Simulation summary

| Crystal | Symmetry | Case | Theory | Remark | Result | observed |
|---|---|---|---|---|---|---|
| LaAs2 (lanthanum diarsenide) | P21/m | - | DFT-PBEsol | - | volume 23 Å³/atom | LaAs2 (Cc): volume = 24.90 Å³/atom (295 K, diffraction) |
| MnCo3Se4 | P-43m | - | v2-sregTM | doubtful: the run may have ended in a false, metastable or unconverged electronic or spin state | net magnetic moment 1.2 μB/atom | - |
| C2INO | P-1 | pressurized to 2 GPa | rVV10 | - | calculated band gap 1.2 eV | - |
| KNa2Hg3SbP | R3m | - | hybrid DFT (HSE06) | - | calculated band gap 0.0 eV | - |